DFT results

- W₂CoB₂ (Immm): DFT (r2SCAN) V/N 10.2 Å3/atom [lab value: volume = 10.26 Å³/atom (diffraction)]
- Sr₂CaO₃ (Fddd): hybrid DFT (HSE06) computed smallest direct band-gap energy E_g,dir 4.89 eV
- Ni2PbSi (Pbcm): DFT (r2SCAN) V/N 15.3 Å3/atom
- BaInPb (Pnma): DFT (r2SCAN) K_0 32 GPa